[r2SCAN] NaBaP₃O₉ [P2₁2₁2₁, orthorhombic]: calculated E_gap = 6.31 eV
[PBE+D3] luberoite (Pt₅Se₄): volume per atom = 18.5 A^3/atom; vs measured: volume = 18.35 Å³/atom (diffraction)